First-principles data

According to DFT (PBEsol), CdZnO₂ (#26) (under biaxial strain of +0.75% in the (010) plane) (remark: without LO-TO splitting) has a top optical phonon of 519 cm-1.
According to PBEsol+D3(BJ), zinc-blende CdSe (remark: without LO-TO splitting) has a top optical phonon of 187 cm-1. Measurements on it find a zone-centre TO phonon of 169 cm⁻¹ (zincblende, 300 K).
At the rigid-ion Morse (force field) level, Zn₂TiGeO₆ (#146) (remark: without LO-TO splitting) shows a top optical phonon of 833 cm-1.
According to r2SCAN meta-GGA, hexagonal GaN (under biaxial strain of -2% in the (0001) plane) (remark: without LO-TO splitting) has a top optical phonon of 715 cm-1. As measured, unstrained GaN (P63mc) has a highest zone-centre phonon of 692 cm⁻¹ (300 K, inelastic x-ray scattering).
According to MS2, NbMo (#221) (remark: without LO-TO splitting) has a top optical phonon of 259 cm-1.
According to MACE-MPA-0 (machine-learned potential), CuInIr₄O₈ (#216) (remark: without LO-TO splitting) has a top optical phonon of 404 cm-1.
At the Stillinger-Weber (force field) level, Zn₃S₂Te (#119) (under biaxial strain of -4.5% in the (001) plane) (remark: without LO-TO splitting) shows a top optical phonon of 461 cm-1.
According to DFT (PBE), RhCoAl₂ (#123) (ε_[100] = -0.75%, uniaxial) (remark: without LO-TO splitting) has a top optical phonon of 372 cm-1.
At the DFT (PBE) level, CuAlSSe (#160) (under biaxial strain of -0.75% in the (112̄0) plane) (remark: without LO-TO splitting) shows a top optical phonon of 507 cm-1.
At the DFT (PBEsol) level, wurtzite BeO (P63mc) (+3% uniaxial strain along [11-20]) (remark: without LO-TO splitting) shows a top optical phonon of 858 cm-1. Experimentally, unstrained BeO (bromellite, P63mc) has a highest zone-centre phonon of 1097 cm⁻¹ (Raman).
At the MACE-MPA-0 (machine-learned potential) level, Mo₂IrCo (#156) (remark: without LO-TO splitting) shows a top optical phonon of 192 cm-1.
According to DFT-LDA, In2TeSe (R3m) (remark: without LO-TO splitting) has a top optical phonon of 214 cm-1.
At the MACE-MPA-0 (machine-learned potential) level, Li₆O₂ClBr (#123) (under biaxial strain of -1% in the (001) plane) (remark: without LO-TO splitting) shows a top optical phonon of 524 cm-1.
According to PET-OMat-S (machine-learned potential), ScTlSe₂ (#166) (ε_[0001] = -1.2%, uniaxial) (remark: without LO-TO splitting) has a top optical phonon of 252 cm-1.
At the MACE-MPA-0+D3(BJ) (machine-learned potential) level, Zn₅Se₂Te₃ (#8) (remark: without LO-TO splitting) shows a top optical phonon of 217 cm-1.
At the PBE+D3(BJ) level, GaAlAs₂ (#156) (remark: without LO-TO splitting) shows a top optical phonon of 360 cm-1.